Computed values

Bi2Ga4O9 (space group P21212) | DD-r2SCANH with spin-orbit coupling | calculated VBM–CBM gap: 4.88 eV; vs lab value: Bi2Ga4O9 (Pbam): band gap = 2.75 eV (powder)
lithium pyrophosphate (space group P-1) | DFT-HSE06 | calculated VBM–CBM gap: 7.66 eV
Cs2GeO2 (space group P-1) | DFT-HSE06 | calculated VBM–CBM gap: 2.59 eV
SrGa2As2O7 (space group R32) | HSE06+D3 | calculated VBM–CBM gap: 5.38 eV
Ga8Si7CO28 (space group P1) | DFT-HSE06 | calculated VBM–CBM gap: 5.65 eV
Ni5GaAs2 (space group Immm) | DFT-r2SCAN | calculated VBM–CBM gap: 0.00 eV
tetrafluoroethylene (space group P21/c) | DFT-HSE06 | calculated VBM–CBM gap: 6.66 eV
AgPb15Te24 (space group P1) | r2SCAN+rVV10 | calculated VBM–CBM gap: 0.00 eV
baddeleyite-type tantalum oxynitride | DFT-HSE06 | calculated VBM–CBM gap: 3.15 eV; vs lab value: band gap = 2.4 eV (powder, metal-loaded photocatalyst)
barium manganate(V) (space group R-3m) | DFT-HSE06 | calculated VBM–CBM gap: 3.70 eV
Cu2InBS4 (space group I-4) | r2SCAN+rVV10 | calculated VBM–CBM gap: 1.59 eV
Sr2SeBr2 (space group P-3m1), start: r²SCAN | GW (G0W0 from r2SCAN) | calculated VBM–CBM gap: 5.40 eV
CaMgTi2O6 (space group R3) | DFT-HSE06 | calculated VBM–CBM gap: 5.33 eV
sodium yttrium bromide (space group P21/c) | DFT-HSE06 | calculated VBM–CBM gap: 5.54 eV
Ca16ZrGe15O48 (space group P-1) | r2SCANh | calculated VBM–CBM gap: 4.02 eV
Ca5Ga2As6 (space group Pbam) | DFT-HSE06 | calculated VBM–CBM gap: 0.70 eV